DFT results

We ran r2SCAN on ZrSiO4 [I41/amd] and found that its cell volume per atom is 10.9 Å³ per atom. Experiment gives it a volume of 10.90 Å³/atom (diffraction).

When Mn3Fe3SiAs2 [P-62m] is calculated with r2SCAN, the mass per unit volume is 7.46 g/cc, the cohesive energy per atom is 4.08 eV atom⁻¹ and the DOS at the Fermi level is 0.32 per eV per atom.

We ran PBE on Gd2MnCl [P3m1] and found that its computed energy band gap is 0.00 eV.

When NiBe₃ [I4/mmm, no. 139] is calculated with r2SCAN, the magnetization M is 0.00 Bohr magnetons per atom.

We ran PBE on CaLa₃Sb₂Te₃ [P6₃/mcm, no. 193] and found that its formation energy from the elements is -1.36 eV atom⁻¹.

We ran r2SCAN on BaGeF₆ [P4₂/mcm, no. 132] and found that its formation energy from the elements is -3.32 eV atom⁻¹.

We ran r2SCAN on Re₆Ni₇B₆ [R3̄m, no. 166] and found that its formation energy from the elements is 0.01 eV atom⁻¹.

When Ca₂Co₂Si [Immm, no. 71] is calculated with r2SCAN, the maximum local magnetic moment is 1.39 μ_B, the saturation magnetic polarisation Js is 0.25 T, the absolute value of the spin polarization at EF is 7 % and the energy change from FM to the most stable non-FM ordering is 12 meV per magnetic atom.

When Ca₁₂Mg₇ [Im3̄, no. 204] is calculated with r2SCAN, the computed energy band gap is 0.00 eV.

When Cs2Fe2O(AsO4)2 [P-3m1] is calculated with r2SCAN+U, the magnetization M is 0.00 Bohr magnetons per atom.

When Mn₃Ir₈Al₅ [Pm3̄m, no. 221] is calculated with r2SCAN, the mass per unit volume is 13.97 g/cc, the signed distance to the hull of all other phases (positive above) is 10 meV atom⁻¹, the cohesive energy per atom is 6.12 eV atom⁻¹ and the DOS at the Fermi level is 0.33 per eV per atom.

When P₂O₂F₄ [Cc, no. 9] is calculated with r2SCAN+D4, the cell volume per atom is 15.3 Å³ per atom.